1. HfTa2Nb2C5 (C2/m), (010) surface, 9.0 Å film: HSE06 (remark: doubtful: it includes the strain energy of another functional's geometry) E$_{surf}$ 1.65 J m⁻²
2. CdHg2Zn3S6 (P3m1), In substituting for Zn (site 1 of 3), 1 in 12: GGA-PBEsol computed width of the largest electronic gap close to E$_{F}$ 0.208 eV, computed electronic gap between occupied and empty levels 0.000 eV
3. ZrNi2Al5 (I4/mmm), W substituting for Zr, 1 in 5: GGA-PBEsol ΔE$_{sub}$ 2.13 eV
4. Ti$_{2}$Ag (I4/mmm), Ru$_\text{Ag}$, sublattice concentration 1/9: GGA-PBEsol ΔE$_{sub}$ -0.45 eV
5. Mn$_{3}$Cu$_{3}$Se$_{8}$ (R-3m): BLYP density of states within about 0.4 eV of the Fermi energy 0.557 states/eV per atom, near-E$_{F}$ spin polarization 22.34 %, maximum local spin moment 3.319 μ_B
6. Sr2CaSe3 (Cmcm): GGA-PBEsol ΔE$_{f}$ -1.94 eV/atom
7. Ca$_{2}$NbNi$_{3}$As$_{4}$ (C222), La$_\text{Ca}$, sublattice concentration 1/6: WC density of states within about 0.4 eV of the Fermi energy 0.514 states/eV per atom
8. GdNi7O12 (Im-3), Sn substituting for Ni (6-fold site), 1 in 14: BEEF-vdW density of states within about 0.4 eV of the Fermi energy 0.584 states/eV per atom, near-E$_{F}$ spin polarization -17.84 %, total spin moment m$_{s}$ of the cell 20.05 μ_B, maximum local spin moment 6.748 μ_B
9. Y$_{4}$IrTe$_{3}$ (Cmmm): GGA-PBEsol density of states within about 0.4 eV of the Fermi energy 0.618 states/eV per atom
10. In2Ga6P7As (R3m), Si substituting for Ga (site 5 of 6), 1 in 18: PET-MAD-S 1.6 (machine-learned potential) ΔE$_{sub}$ 0.89 eV
11. HfMoSi (P31m), W substituting for Mo, 1 in 9: vdW-DF (remark: doubtful: it includes the strain energy of another functional's geometry) ΔE$_{sub}$ 0.31 eV
12. LaAg$_{9}$Zn$_{3}$ (P-1), Mg$_\text{Ag}$ (10-fold site), sublattice concentration 1/18: r²SCAN unit-cell parameter a 5.281 Å, lattice parameter b 7.113 Å, c 7.161 Å, average distance from the impurity site to the 10 nearest atoms 2.789 Å, volumetric strain based on volume per atom 0.205 %
13. Sn3Si4 (C2/m): HSE06 density of states within about 0.4 eV of the Fermi energy 0.022 states/eV per atom
14. Ta$_{2}$Se$_{3}$ (P2$_{1}$/m): SOGGA (remark: doubtful: it includes the strain energy of another functional's geometry) ΔE$_{f}$ -0.79 eV/atom
15. SrPd$_{2}$InSi (P4/nmm), (100) surface, 8.7-Å-thick slab: OFR2 density of states within about 0.2 eV of the Fermi energy 0.672 states/eV per atom
16. Si$_{2}$Te$_{2}$I (P-1), atomically thin sheet, layer count 4: HSE12 computed band gap E$_{g}$ 2.33 eV
17. Ti$_{2}$FeRh$_{5}$B$_{2}$ (P4/mbm), neutral V$_\text{Rh}$ (4-fold site), 40-atom simulation cell, with respect to the elemental phases: HSE06 (remark: doubtful: it includes the strain energy of another functional's geometry) energy of formation 2.48 eV
18. rhombohedral LaGaO$_{3}$ (R-3c): r2SCAN+D3(BJ)-ATM computed band gap E$_{g}$ 4.52 eV; vs experiment: LaGaO3 (Pnma): band gap 4.4 eV
19. AgCrTeF$_{2}$ (P2/m): PBEsol+DMFT largest persistent d-electron local moment in the paramagnet 3.493 μ_B, largest instantaneous d-shell magnetic moment 3.589 μ_B
20. ZrS$_{3}$ (P2$_{1}$/m), atomically thin sheet, layer count 2: r2SCAN+D3(BJ)-ATM CBM depth below vacuum 4.80 eV
21. Sr$_{3}$MgY$_{3}$S$_{8}$ (R-3m): GGA-PBEsol density of states within about 0.4 eV of the Fermi energy 0.186 states/eV per atom
22. TaCu$_{5}$ (P4/mmm): HSE06 (remark: doubtful: it includes the strain energy of another functional's geometry) ΔE$_{f}$ 0.10 eV/atom
23. Sr$_{6}$N$_{2}$BiSb (Fm-3m), neutral Kr$_\text{i}$, 30-atom simulation cell, with respect to the elemental phases: GGA-PBEsol energy of formation 4.29 eV
24. MoPt$_{2}$ (Immm), (100) surface, 9.6-Å-thick slab: HSEsol+SOC density of states within about 0.2 eV of the Fermi energy 0.411 states/eV per atom
25. La$_{3}$NOS$_{2}$ (C2/m): HSE06 volume per atom 23.0 Å³ per atom
26. Si2CSn (Fmm2), (100) surface, 9.2 Å film: vdW-DF2 CBM depth below vacuum 4.38 eV
27. Ti$_{5}$AlPb$_{2}$ (I4/mcm), (101) surface, 6.9-Å-thick slab: GGA-PBEsol E$_{surf}$ 1.72 J m⁻²
28. Ta$_{2}$WCo$_{9}$ (P4/mmm), neutral V$_\text{Ta}$, cell size N$_{atoms}$ = 48: GAM near-E$_{F}$ spin polarization -73.93 %, maximum local spin moment 1.261 μ_B
29. TaVRuAl (F-43m), (110) surface, 4.4-Å-thick slab: GGA-PBEsol computed band gap E$_{g}$ 0.00 eV
30. Hf$_{6}$In$_{5}$Sb (Cmmm): GGA-PBEsol volume per atom 20.9 Å³ per atom
31. Pd$_{6}$NiIn$_{5}$ (Immm), (001) surface, 19.4-Å-thick slab: GGA-PBEsol workfunction 4.46 eV
32. ThCs₂H₂S₄ (P1̄), P substitutional on S (P_S) (next to 2 Th), 1 in 16: GGA-PBEsol total spin moment m$_{s}$ of the cell 1 μ_B, maximum local spin moment 0.492 μ_B